DFT results

* Bi1 Rb1 S1 Te1 (R3m): DFT (PBEsol) (remark: doubtful) hole mass (harmonic mean over directions) 0.846 m_e
* C4H8N3O4P (P1), at 1.5 GPa: DFT-LDA (remark: doubtful) hole mass (harmonic mean over directions) 3.889 m_e
* B-Nb<sub>2</sub>O<sub>5</sub>: GLLB-SC hole mass (harmonic mean over directions) 3.934 m_e
* SiO2 (P212121), +0.5% biaxial strain in the (001) plane: DFT (PBEsol) hole mass (harmonic mean over directions) 1.760 m_e, energy relative to the unstrained cell -0.095 meV/atom, mean in-plane stress, positive in tension 0.197 GPa
* AgNCO (Cmcm), at 8 GPa: r2SCAN+D3(BJ) hole mass (harmonic mean over directions) 0.712 m_e
* O5 Ta2 (C2/m), -2.25% equibiaxial strain in (010), other strain components zero: r2SCAN meta-GGA (remark: doubtful: it relaxed to a cell whose proportions differ from the given one's by over 8%) hole mass (harmonic mean over directions) 1.246 m_e, energy relative to the unstrained cell 14.05 meV/atom, mean in-plane stress, positive in tension -5.564 GPa
* TlPbI3 (Cmcm): r2SCAN meta-GGA (remark: doubtful) hole mass (harmonic mean over directions) 0.759 m_e
* Ca2AsI (P3m1), +1.12% shear strain between [0001] and [1-100]: PBEsol+D3(BJ)+SOC (remark: doubtful) hole mass (harmonic mean over directions) 0.962 m_e
* CdI2-type SiS<sub>2</sub>, [0001]–[11-20] shear strain: +4.5%: r2SCAN meta-GGA (remark: doubtful) hole mass (harmonic mean over directions) 0.509 m_e
* TlSbF6 (R-3): TM hole mass (harmonic mean over directions) 3.966 m_e
* Rb2ScSbSe4 (P2/m): r2SCAN meta-GGA (remark: doubtful) hole mass (harmonic mean over directions) 0.560 m_e
* Mg1 Se1 Sn1 Te1 (P6<sub>3</sub>mc): rev-vdW-DF2 hole mass (harmonic mean over directions) 0.470 m_e
* Nb2 O8 Pb3 (R-3m): DFT-LDA hole mass (harmonic mean over directions) 0.887 m_e
* BeCd5Te6 (P3m1), +2.4% biaxial strain in the (11-20) plane, other dimensions held: DFT (PBEsol) hole mass (harmonic mean over directions) 0.198 m_e, energy relative to the unstrained cell 10.55 meV/atom, mean in-plane stress, positive in tension 2.206 GPa
* Cd3 Hg1 Te8 Zn4 (R3m), [0001]–[1-100] shear strain: +2.4%: DFT (PBEsol) hole mass (harmonic mean over directions) 0.122 m_e, energy relative to the unstrained cell 0.915 meV/atom, shear stress 0.390 GPa
* RbPbIBr2 (Cmc21): DFT (PBEsol) (remark: doubtful) hole mass (harmonic mean over directions) 0.694 m_e
* orthorhombic CsPbBr<sub>3</sub> (Pnma), biaxially strained by -0.5% in the (010) plane: DFT (PBEsol) hole mass (harmonic mean over directions) 1.372 m_e, energy relative to the unstrained cell 0.162 meV/atom, mean in-plane stress, positive in tension -0.116 GPa; vs observed: unstrained CsPbBr3 (Pnma): hole mass 0.24 m_e (single crystal, angle-resolved photoelectron spectroscopy)
* As1 Ba1 K1 (F-43m): LAK (remark: doubtful) hole mass (harmonic mean over directions) 1.320 m_e
* C<sub>16</sub>H<sub>11</sub>BrO (P2<sub>1</sub>/c), 1.5 GPa: rVV10 hole mass (harmonic mean over directions) 3.102 m_e
* C<sub>2</sub>H<sub>4</sub>N<sub>2</sub>NiSe<sub>4</sub> (P2<sub>1</sub>/c), at the lattice parameters of C<sub>2</sub>H<sub>4</sub>N<sub>2</sub>NiS<sub>4</sub>: N12 (remark: doubtful) hole mass (harmonic mean over directions) 3.377 m_e
* Ba3 Ge1 S4 (P4/mmm): DFT (PBEsol) hole mass (harmonic mean over directions) 0.367 m_e
* As1 Cl5 (C2/m), 1 GPa: rev-vdW-DF2 (remark: doubtful) hole mass (harmonic mean over directions) 1.615 m_e
* HgZn5STe3Se2 (Pm): DFT-LDA hole mass (harmonic mean over directions) 0.137 m_e
* Al5 As3 Ga2 P4 (R3m), biaxially strained by +0.5% in the (10-10) plane: DFT (PBEsol) hole mass (harmonic mean over directions) 0.237 m_e, energy relative to the unstrained cell 0.496 meV/atom, mean in-plane stress, positive in tension 0.787 GPa